Calculations on CaCd2AsP (space group P3m1) with HSEsol yield a ΔE$_f$ of -0.68 eV/atom. Calculations on K2CoPdF6 (space group P4/mmm) with r2SCAN+U yield a maximum local magnetic moment of 2.59 μ_B, a net magnetization of 0.00 T and a ferromagnetic stabilization energy relative to the lowest competing magnetic order of -211 meV per magnetic atom. With PBE, we obtain for Cs$_2$Zn$_3$SnP$_4$ (space group P4$_2$/mcm) a ΔE$_f$ of -0.32 eV/atom. In the lab, NiSb (P63/mmc) shows a volume of 17.22 Å³/atom (diffraction). With r2SCAN+rVV10, we obtain for breithauptite (nickel antimonide) (space group P6$_3$/mmc) a V/N of 16.9 A^3/atom. Calculations on LiPbIrF$_6$ (space group P312) with HSE06 with spin-orbit coupling yield a calculated energy gap of 3.21 eV. With r2SCAN, we obtain for Ti2VWC4 (space group I4/mmm) a V/N of 9.8 A^3/atom. With r2SCAN+U, we obtain for Mn2OCl2 (space group Fdd2) a maximum local magnetic moment of 4.07 μ_B, a net magnetization of 0.00 T and a ferromagnetic stabilization energy relative to the lowest competing magnetic order of -58.9 meV per magnetic atom. Measurements on RbNbB2O6 (Pc) find a volume of 13.71 Å³/atom (diffraction). With r2SCAN, we obtain for RbNbB$_2$O$_6$ (space group Pmn2$_1$) a V/N of 14.1 A^3/atom. Calculations on Zr5AgPb3 (space group P63/mcm) with r2SCAN yield a calculated energy gap of 0.00 eV. Calculations on CaMn$_2$Pt$_2$ (space group I4/mmm) with r2SCAN yield a V/N of 19.4 A^3/atom. Calculations on MnFeO(PO4) (space group C2/c) with r2SCAN yield a calculated energy gap of 0.00 eV. Calculations on Tl$_2$HgO$_2$ (space group C2/m) with HSE06 with spin-orbit coupling yield an offset of the lowest direct bandgap above the fundamental bandgap (HSE06 hybrid functional with spin–orbit interaction) of 0.44 eV and a HSE06 energy gap without minus with spin-orbit interaction of 0.08 eV. Calculations on Cr$_2$VSe$_3$ (space group P6$_3$/mcm) with r2SCAN yield a V/N of 18.7 A^3/atom. Calculations on LaYNi$_2$O$_6$ (space group R3) with r2SCAN+U yield a net magnetic moment μ of 0.20 μB/atom. With r2SCAN, we obtain for Ti$_2$CAs (space group P6$_3$/mmc) a density ρ of 5.72 g/cm^3, an energy relative to the most stable decomposition products of 14 meV atom⁻¹, a cohesive energy of 5.97 eV/atom and a DOS at E$_F$ of 0.64 per eV per atom. Calculations on Ho$_3$Au$_2$ (space group P4/mbm) with r2SCAN (remark: 4f levels left out) yield a calculated energy gap of 0.00 eV.